Computed values

1. Co4GeSi3 (space group R3, rhombohedral), +0.5% biaxial strain in the (0001) plane: GFN1-xTB (tight binding) mean atomic volume 12 Å³/atom
2. In4GaAlN6 (space group Cm), -1% uniaxial strain along [001]: PBEsol mean atomic volume 14 Å³/atom
3. Te2MoO9 (space group P4/mmm), at 7.5 GPa: PBE mean atomic volume 13 Å³/atom
4. Ti2TaVSi4 (space group Pmm2): PBE mean atomic volume 15 Å³/atom
5. ZnCuTi2Si4 (space group P-4m2, tetragonal): PBEsol mean atomic volume 14 Å³/atom
6. Zn5CdOTe5 (space group P3m1, trigonal): r2SCAN+D3(BJ) mean atomic volume 26 Å³/atom
7. GaAuTe2 (space group P4/nmm, tetragonal), +1.5% biaxial strain in the (001) plane: PBE mean atomic volume 25 Å³/atom
8. Zn4S3Se (space group P3m1, trigonal): PBEsol mean atomic volume 20 Å³/atom
9. Al5Ti (space group P-3m1, trigonal): PBE mean atomic volume 17 Å³/atom
10. Pb4SnTe5 (space group C2/m): MACE-MPA-0 (machine-learned potential) mean atomic volume 35 Å³/atom
11. t-Bi2Pt: PBEsol mean atomic volume 26 Å³/atom [expt.: Bi2Pt (Pa-3): volume = 25.09 Å³/atom (diffraction)]
12. LiAg5Ge2 (space group Pm): PBEsol mean atomic volume 16 Å³/atom
13. BiSb3Se2Te4 (space group Imm2, orthorhombic), at 1.5 GPa: PET-MAD-S 1.6 (machine-learned potential) mean atomic volume 30 Å³/atom
14. Sc2GaN3 (space group Immm), +3.6% uniaxial strain along [100]: PET-OMat-S (machine-learned potential) mean atomic volume 11 Å³/atom
15. Ta2O5 (space group Pbam, orthorhombic): SevenNet-0 (machine-learned potential) mean atomic volume 18 Å³/atom [expt.: Ta2O5 (Pmmm): volume = 12.73 Å³/atom (diffraction)]
16. Ni6Ca2P5 (space group I4/mmm, tetragonal): PBEsol mean atomic volume 13 Å³/atom
17. Ag2S (space group Fm-3m, cubic): PBEsol mean atomic volume 19 Å³/atom [expt.: Ag2S (P21/c): volume = 17.97 Å³/atom (diffraction)]
18. GdCuAs2 (space group P4/nmm): PBE mean atomic volume 19 Å³/atom
19. Sn2CuAu (space group Imm2, orthorhombic), -1% uniaxial strain along [010]: PBEsol mean atomic volume 20 Å³/atom
20. rhombohedral BiFeO3 (space group R3c), +1% uniaxial strain along [11-20]: PBE (remark: not the ground state) mean atomic volume 12 Å³/atom [expt.: unstrained BiFeO3 (R3c): volume = 12.47 Å³/atom (295 K, diffraction)]
21. AgNO3 (space group R3m): r²SCAN mean atomic volume 12 Å³/atom [expt.: AgNO3 (Pbca): volume = 12.97 Å³/atom (diffraction)]
22. monoclinic In2Ge2O7, at 10 GPa: revPBE+D3(BJ) mean atomic volume 12 Å³/atom [expt.: In2Ge2O7 (C2/m) at ambient pressure: volume = 12.54 Å³/atom (diffraction)]
23. ZnNa2Br4 (space group Pnma, orthorhombic): r²SCAN mean atomic volume 29 Å³/atom [expt.: volume = 29.81 Å³/atom (diffraction)]
24. AuMn2 (space group I4/mmm, tetragonal): PBE (remark: not the ground state) mean atomic volume 15 Å³/atom [expt.: volume = 15.76 Å³/atom (diffraction)]
25. CSnO4 (space group C2, monoclinic): optB88-vdW mean atomic volume 11 Å³/atom
26. Al2Ga5InSb8 (space group Cm, monoclinic): PET-OMat-S+D3(BJ) (machine-learned potential) mean atomic volume 30 Å³/atom
27. tetragonal perovskite ZrSrO3, -1.6% uniaxial strain along [001]: BLYP mean atomic volume 15 Å³/atom [expt.: unstrained ZrSrO3 (Pnma): volume = 13.79 Å³/atom (diffraction)]
28. cubic Laves phase LaAl2 (space group Fd-3m): PBEsol mean atomic volume 22 Å³/atom
29. Ni2Pt2GeSi3 (space group Pm, monoclinic), -1% uniaxial strain along [100]: PBEsol mean atomic volume 14 Å³/atom
30. SnZrSe4 (space group P2/m, monoclinic): PBE+D3(BJ) mean atomic volume 25 Å³/atom
31. VTaSe5 (space group I4mm, tetragonal): PBE mean atomic volume 38 Å³/atom
32. KLuS2 (space group R-3m), -3% biaxial strain in the (10-10) plane: PBEsol mean atomic volume 23 Å³/atom [expt.: unstrained KLuS2 (R-3m): volume = 24.61 Å³/atom (301 K, diffraction)]